{"compound": "Sc5Pb3", "space_group": "P63/mcm", "system": "on the r2SCAN structure", "method": "RPA", "E_coh [eV per atom]": 4.14}
{"compound": "inverse spinel Fe2NiO4", "space_group": "Imma", "method": "BEEF-vdW", "bulk modulus B_0 [GPa]": 165, "experiment": "Fe2NiO4 (Fd-3m): bulk modulus = 198.2 GPa"}
{"compound": "FeKO2", "space_group": "Pbca", "method": "PBE+D3", "remark": "in its own antiferromagnetic order", "magnetic moment [μB per atom]": 0.0}
{"compound": "CdI2-type CoBr2", "method": "LAK", "formation enthalpy [eV per atom]": -0.7, "experiment": "formation enthalpy = -220.9 kJ/mol, or -0.7632 eV/atom (C6, 298 K)"}
{"compound": "CdBiO2Cl", "space_group": "P21/m", "method": "vdW-DF-cx", "cell volume per atom [Å3/atom]": 19, "experiment": "volume = 18.65 Å³/atom (293 K, diffraction)"}
{"compound": "cubic perovskite ZrBaO3", "method": "r²SCAN", "static dielectric constant ε_0": 53, "experiment": "static permittivity = 43 (perovskite, 298 K)"}
{"compound": "c-BN", "method": "HSEsol", "length of lattice vector a [angstrom]": 3.584, "experiment": "a = 3.62 Å (cubic)"}
{"compound": "rock-salt RbI", "method": "PBE", "remark": "of the electrons alone, at long wavelengths", "index of refraction": 1.65, "optical anisotropy Δn": 0.000, "experiment": "refractive index = 1.608 (at 10000 nm)"}
{"compound": "monoclinic GaTe", "space_group": "C2/m", "method": "PBE+D3", "remark": "the highest polar mode's", "Γ-point TO mode frequency [1/cm]": 269}
{"compound": "rutile NiF2", "space_group": "P42/mnm", "method": "HSE06+D3", "remark": "D3 may have made this false", "formation enthalpy [eV per atom]": -2.4, "experiment": "formation enthalpy = -667 kJ/mol, or -2.3 eV/atom (298 K)"}
{"compound": "stibnite Sb2S3", "method": "MS2", "isotropic shear modulus [GPa]": 16.1, "polycrystalline Young's modulus E [GPa]": 39.6, "isotropic transverse contraction ratio": 0.227, "single-crystal elastic constant C11 [GPa]": 23.9, "single-crystal elastic constant C12 [GPa]": 13.2, "single-crystal elastic constant C13 [GPa]": 11.3}
{"compound": "CrOCl", "space_group": "Pmmn", "method": "revPBE+D3", "single-crystal elastic constant C33 [GPa]": 32.5, "single-crystal elastic constant C44 [GPa]": 15.9, "single-crystal elastic constant C66 [GPa]": 44.9}
{"compound": "wurtzite CdS", "space_group": "P63mc", "method": "r2SCANh", "theoretical electronic band gap [eV]": 2.2, "experiment": "band gap = 2.58 eV (at 1.3 K)"}
{"compound": "TaCl3", "space_group": "C2/m", "method": "r2SCANh", "cell volume per atom [Å3/atom]": 24, "experiment": "TaCl3 (Fd-3m): volume = 41.17 Å³/atom (diffraction)"}
{"compound": "ZrCuRbSe3", "space_group": "Cmcm", "method": "vdW-DF3-opt2", "cell volume per atom [Å3/atom]": 25}
{"compound": "scheelite-type WBaO4", "method": "HSEsol", "cell volume per atom [Å3/atom]": 16}